DFT results

Task: estimate the MS1 result for In3BN2P2 (space group P3m1).
Answer: average volume per atom 17.2 Å³/atom

Q: What does r2SCAN meta-GGA give for the zinc aluminum hafnium nitride ZnAl2HfN4 (space group I-42m)?
A: The electron effective mass m* is 0.49 m_e.

Q: What does PET-OMAD-S (machine-learned potential) give for the Li-Nb-Ir-Tl compound LiNbIrTl (space group F-43m)?
A: The average volume per atom is 16.0 Å³/atom.

Q: What does DFT (PBEsol) give for BaLaNSe (space group Pca21)?
A: The average volume per atom is 29.3 Å³/atom.

Q: What does MACE-MPA-0 (machine-learned potential) give for the Pt-Fe compound PtFe15 (space group Pm-3m)?
A: The formation energy from the elements is -0.01 eV per atom.

Task: estimate the r2SCAN+rVV10 result for the lutetium cobalt gallium oxide LuCoGaO4 (space group Cm).
Answer: calculated band gap 1.15 eV

Task: estimate the HSE06 hybrid DFT result for In2SSe2 (space group I41md) (P = 2 GPa).
Answer: average volume per atom 31.3 Å³/atom

Q: What does r2SCAN meta-GGA give for Hf2NbVN4 (space group P-1) (P-1 order with 60% unlike pairs)?
A: The theoretical density is 10.62 g/cm^3, the mean nearest-neighbor separation is 2.124 Å, the a-axis length is 5.376 Å, the b-axis lattice constant is 6.232 Å and the unit cell dimension c is 6.338 Å.

Task: estimate the DFT (PBEsol) result for the yttrium titanium oxide Y4Ti3O12 (space group R-3).
Answer: hole effective mass (harmonic mean over directions) 0.989 m_e

As measured, unstrained MnN (θ, tetragonally distorted rocksalt, I4/mmm) has an ordered moment of 3.3 μB (for Mn, 298 K, neutron powder diffraction).
Q: What does mBEEF give for manganese mononitride (space group I4/mmm) ((100) biaxial strain, ε = +2%)?
A: The mean density of states in a window of roughly ±0.4 eV centred on E_F is 0.300 states/eV per atom and the maximum atom-resolved spin moment is 3.526 μB.

Q: What does r2SCAN meta-GGA give for IrPd5 (space group C2/m)?
A: The mean density of states in a window of roughly ±0.2 eV centred on E_F is 1.635 states/eV per atom.

Task: estimate the HSE06 hybrid DFT result for the Hf-Zr-Rh compound HfZrRh4 (space group F-43m).
Answer: average volume per atom 16.1 Å³/atom

Q: What does PET-OMAD-S (machine-learned potential) give for Hf3TiP4 (space group P3m1)?
A: The average volume per atom is 16.9 Å³/atom.

Task: estimate the r2SCAN+SOC result for Sn3ZrSSe7 (space group Cm).
Answer: calculated band gap 0.16 eV

Task: estimate the rVV10 result for VSn4Te10 (space group P-3m1) (-3% uniaxial strain along [11-20]).
Answer: mean density of states in a window of roughly ±0.4 eV centred on E_F 0.750 states/eV per atom, spin polarization near E_F 20.51 %, maximum atom-resolved spin moment 1.952 μB, E_strain 0.263 meV atom⁻¹ and axial stress under uniaxial loading (tensile positive) -0.130 GPa

Task: estimate the DFT (PBEsol) result for the Cu-In-Sn compound Cu8InSn2 (space group C2/m).
Answer: formation energy from the elements 0.06 eV per atom

Task: estimate the DD-r2SCANH result for the silver zirconium fluoride Ag7Zr6F31 (space group R-3).
Answer: calculated E_g (direct) 6.795 eV

Task: estimate the DFT-LDA result for HfZr2S5Te (space group P1) (ordering with P1 symmetry, 56% of pairs unlike) (remark: doubtful: it includes the strain energy of another functional's geometry).
Answer: formation energy from the elements -1.68 eV per atom

Q: What does HISS give for ferric iodide (space group R-3)?
A: The maximum atom-resolved spin moment is 4.010 μB.

Q: What does DFT (PBEsol) give for GaCuSO (space group R3m)?
A: The bulk modulus B is 104 GPa.

Q: What does DFT (PBEsol) give for the calcium magnesium gold nitride Ca2MgAuN (space group P4/mmm) (remark: without LO-TO splitting)?
A: The ω_max(Γ) is 526 cm⁻¹.

Task: estimate the rev-vdW-DF2 result for the yttrium scandium germanide YSc2Ge4 (space group Immm).
Answer: mean density of states in a window of roughly ±0.2 eV centred on E_F 0.368 states/eV per atom

Experimentally, C22H12S4 (P-1) at ambient pressure has a volume of 10.92 Å³/atom (93 K, diffraction).
Q: What does r2SCAN+D3(BJ) give for C22H12S4 (space group P-1) (P = 1 GPa)?
A: The average volume per atom is 10.1 Å³/atom.

Q: What does DFT (PBEsol) give for Bi2ScS4Cl (space group C2/m) (at 1.5 GPa)?
A: The hole effective mass (harmonic mean over directions) is 0.614 m_e.